Benchmark for TlV4O10 (C2/m)

### Volume
| source | value | notes |
|---|---|---|
| PBE+U | 14.41 Å³/atom | calculated |
| r²SCAN | 13.52 Å³/atom | calculated |
| measured | 13.49 Å³/atom | diffraction |